Simulation summary

Bi4STeSe4 in Cm was studied in PET-MAD-S 1.6+D3(BJ) (machine-learned potential), where its bulk modulus equals 34 GPa.
A neutral H self-interstitial in Ca₅Ge₃H in I4/mcm (36-atom cell, μi = μi(pure element)) was studied in DFT-LDA (remark: doubtful: it includes the strain energy of another functional's geometry), where its defect formation energy equals -0.45 eV.
The (001) face of MgRh₂Si in Cmcm (thickness t = 7.0 Å) was studied in DFT (PBEsol), where its surface energy equals 2.16 J/m².
Within r2SCAN+rVV10, the (100) face of SrMgSi in Pnma (thickness t = 15.5 Å) is found to have a surface energy of 1.31 J/m².
Within HSE06 hybrid DFT, an In substitutional on Ge in ordered Sn₀.₇₅Ge₀.₂₅Se in Pm (sublattice concentration 1/4) is found to have a computed widest gap near the Fermi level of 0.730 eV and a computed gap between filled and empty levels of 0.000 eV.
Within r2SCAN+D3(BJ)-ATM, CuNbO₃ in P1̄ is found to have a volume of 12.1 Å³ per atom. In experiments on CuNbO3 (C2/m), the volume is 13.54 Å³/atom (diffraction).
Within r2SCAN meta-GGA, the (100) face of La₈Al₂Ge in C2/m (thickness t = 8.8 Å) is found to have a surface energy of 0.96 J/m².
Within DFT (PBEsol), Cr3Si-type Nb₃Pt is found to have a density of states within about 0.4 eV of the Fermi level of 1.093 states/eV per atom.
Within r2SCAN meta-GGA, Ga₂BiSbO₈ in Cmmm is found to have a lattice constant a of 6.463 Å, a lattice constant b of 6.634 Å, a lattice constant c of 6.288 Å, a density of 7.369 g/cm³, a mean distance to the nearest neighbour of 1.991 Å and a shortest distance between two atoms of 1.971 Å.
A (11-20) film of Y2CF2 (about 7 Å thick (on the ordered crystal's own axes)) was studied in HSE06 hybrid DFT, where its electron affinity equals 1.50 eV.
Sn substituting for Ni in Ta3NiS6 in P6322 (1 in 4) was studied in HSE06 hybrid DFT, where its density of states within about 0.4 eV of the Fermi level equals 0.241 states/eV per atom, its spin polarisation near the Fermi level equals 18.96 %, its net spin moment of the cell equals 4.283 μB and its largest spin moment on one atom equals 1.474 μB.
Within r2SCAN+D3(BJ)-ATM, SrMgZnGa2 in I-4m2 is found to have a volume of 21.5 Å³ per atom.
The (010) surface of YbNiC2 in Amm2 (4.5 Å film) was studied in MACE-MPA-0 (machine-learned potential), where its surface energy equals 2.22 J/m².
A Zn substitutional on Hg in zinc-blende mercuric selenide (sublattice concentration 1/16) was studied in r2SCAN meta-GGA, where its lattice constant a equals 6.158 Å, its mean distance from the doped site to its 4 nearest neighbours equals 2.480 Å and its change in volume per atom equals -1.657 %.
Within DFT (PBEsol), the neutral Y vacancy (site 1 of 2) in Y₈Sn₅Bi in I4̄ (28-atom cell, μi = μi(pure element)) is found to have a defect formation energy of 2.32 eV.
A thin (100)-oriented layer of Zr₄N₅ (approximately 11 Å thick, with O on the outermost N sites) was studied in DFT (PBEsol), where its mean distance to the nearest neighbour equals 2.091 Å, its height between the outermost atoms equals 10.07 Å and its distance from a replaced site to the nearest atom of the rest of the film equals 2.229 Å.